Calculated properties

In the lab, HfO2 (monoclinic, P21/c) shows a smallest direct gap of 5.61 eV (powder, 300 K, diffuse reflectance). With GGA-PBE, we obtain for anatase HfO2 (I41/amd) a calculated smallest direct gap of 4.735 eV.